Simulation summary

When InAl<sub>2</sub>NAs<sub>2</sub> (P3m1, No. 156) is calculated with PET-OMAD-S (machine-learned potential) (remark: without LO-TO splitting), the highest phonon wavenumber at q = 0 (without LO–TO splitting) is 674 cm⁻¹. We ran r²SCAN on CaAuF<sub>5</sub> (P-1, No. 2) ((001) plane strained biaxially by +0.5%) (remark: without LO-TO splitting) and found that its highest phonon wavenumber at q = 0 (without LO–TO splitting) is 605 cm⁻¹. We ran HSE06+D3(BJ) on Ca<sub>2</sub>PbBr<sub>6</sub> (C2/m, No. 12) (remark: without LO-TO splitting) and found that its highest phonon wavenumber at q = 0 (without LO–TO splitting) is 234 cm⁻¹. When CrC (Cmcm) (on the lattice of CrB) is calculated with GGA-PBEsol (remark: without LO-TO splitting), the highest phonon wavenumber at q = 0 (without LO–TO splitting) is 507 cm⁻¹. We ran PET-OMAD-S+D3(BJ) (machine-learned potential) on CClN (Pmmn, No. 59) (1.5 GPa) (remark: without LO-TO splitting) and found that its highest phonon wavenumber at q = 0 (without LO–TO splitting) is 2226 cm⁻¹. As measured, CClN (Pmmn) at ambient pressure has a highest zone-centre phonon of 2210 cm⁻¹ (polycrystal, 78 K, Raman). We ran SevenNet-l3i5 (machine-learned potential) on cubic WO<sub>3</sub> ((111) plane strained biaxially by +1.2%) (remark: without LO-TO splitting) and found that its highest phonon wavenumber at q = 0 (without LO–TO splitting) is 583 cm⁻¹. When Ca<sub>3</sub>WO<sub>6</sub> (P2<sub>1</sub>/c, No. 14) ((100) plane strained biaxially by +1.2%) is calculated with GGA-PBEsol (remark: without LO-TO splitting), the highest phonon wavenumber at q = 0 (without LO–TO splitting) is 787 cm⁻¹. Experiment gives unstrained Ca3WO6 (P21/c) a highest zone-centre phonon of 810 cm⁻¹ (polycrystal, Raman). We ran PET-OMat-S (machine-learned potential) on CdHfN<sub>2</sub> (I4<sub>1</sub>/amd, No. 141) (remark: without LO-TO splitting) and found that its highest phonon wavenumber at q = 0 (without LO–TO splitting) is 519 cm⁻¹. We ran PET-OMAD-S (machine-learned potential) on Cd<sub>2</sub>TiSe<sub>2</sub>S<sub>2</sub> (Fmm2, No. 42) (remark: without LO-TO splitting) and found that its highest phonon wavenumber at q = 0 (without LO–TO splitting) is 418 cm⁻¹. When paramontroseite VO<sub>2</sub> (shear strain of +1.8% between the [001] and [100] directions) is calculated with PET-OMat-S (machine-learned potential) (remark: doubtful: it relaxed to a cell whose proportions differ from the given one's by over 8%; without LO-TO splitting), the highest phonon wavenumber at q = 0 (without LO–TO splitting) is 786 cm⁻¹. When unstrained VO2 (low-temperature phase, P21/c) is measured, the highest zone-centre phonon is 710 cm⁻¹ (infrared-active, E perpendicular to a_m, infrared spectroscopy). We ran r²SCAN+rVV10 on TlGaSSe (C2/m, No. 12) (remark: without LO-TO splitting) and found that its highest phonon wavenumber at q = 0 (without LO–TO splitting) is 312 cm⁻¹. When chalcopyrite CdSnAs2 (I-42d) (+1% uniaxial strain along [110]) is calculated with DFT-LDA (remark: without LO-TO splitting), the highest phonon wavenumber at q = 0 (without LO–TO splitting) is 226 cm⁻¹. We ran PET-OMat-S (machine-learned potential) on MgAg<sub>2</sub>GeS<sub>4</sub> (P-42m, No. 111) (remark: without LO-TO splitting) and found that its highest phonon wavenumber at q = 0 (without LO–TO splitting) is 343 cm⁻¹. When LaAgSb<sub>2</sub> (P4/nmm, No. 129) is calculated with r²SCAN (remark: without LO-TO splitting), the highest phonon wavenumber at q = 0 (without LO–TO splitting) is 149 cm⁻¹. As measured, LaAgSb2 (P4/nmm) has a highest zone-centre phonon of 151 cm⁻¹ (single crystal, 295 K, Raman). When HZnOF (Pnma) (+1.5% shear strain between [100] and [010]) is calculated with GGA-PBEsol (remark: without LO-TO splitting), the highest phonon wavenumber at q = 0 (without LO–TO splitting) is 3419 cm⁻¹. When NaAlH<sub>4</sub> (Cmcm, No. 63) is calculated with r²SCAN+D3(BJ) (remark: without LO-TO splitting), the highest phonon wavenumber at q = 0 (without LO–TO splitting) is 1891 cm⁻¹. Experiment gives NaAlH4 (I41/a) a highest zone-centre phonon of 1762 cm⁻¹ (Raman). We ran GGA-PBEsol on BiAsTe<sub>3</sub> (P2<sub>1</sub>/m, No. 11) (remark: without LO-TO splitting) and found that its highest phonon wavenumber at q = 0 (without LO–TO splitting) is 190 cm⁻¹. We ran PET-OMat-S (machine-learned potential) on V<sub>3</sub>N (P6<sub>3</sub>22, No. 182) (using the W<sub>3</sub>N cell parameters) (remark: without LO-TO splitting) and found that its highest phonon wavenumber at q = 0 (without LO–TO splitting) is 563 cm⁻¹. We ran HSE on PbLa2SnO6 (R3) (remark: without LO-TO splitting) and found that its highest phonon wavenumber at q = 0 (without LO–TO splitting) is 589 cm⁻¹. When GeSi3 (I-42d) (+3% uniaxial strain along [100]) is calculated with MACE-MPA-0 (machine-learned potential) (remark: without LO-TO splitting), the highest phonon wavenumber at q = 0 (without LO–TO splitting) is 393 cm⁻¹. As measured, Si0.75Ge0.25 (diamond-type random alloy, Fd-3m) has a highest zone-centre phonon of 502 cm⁻¹ (film, 300 K, Raman scattering). When Cd<sub>2</sub>AlNO<sub>2</sub> (Cmc2<sub>1</sub>, No. 36) is calculated with r²SCAN (remark: without LO-TO splitting), the highest phonon wavenumber at q = 0 (without LO–TO splitting) is 793 cm⁻¹. We ran GGA-PBEsol on Cd2HgSnS4 (Pmm2) (on the lattice of Cd2HgZnS4) (remark: without LO-TO splitting) and found that its highest phonon wavenumber at q = 0 (without LO–TO splitting) is 334 cm⁻¹. We ran MACE-MPA-0 (machine-learned potential) on CsAgLi<sub>2</sub>Sn<sub>2</sub>S<sub>4</sub> (Cm, No. 8) (using the CsKLi<sub>2</sub>Sn<sub>2</sub>S<sub>4</sub> cell parameters) (remark: without LO-TO splitting) and found that its highest phonon wavenumber at q = 0 (without LO–TO splitting) is 460 cm⁻¹. We ran vdW-DF3-opt2 on BaSrCa<sub>2</sub>Bi<sub>2</sub>O (I4mm, No. 107) (remark: without LO-TO splitting) and found that its highest phonon wavenumber at q = 0 (without LO–TO splitting) is 291 cm⁻¹.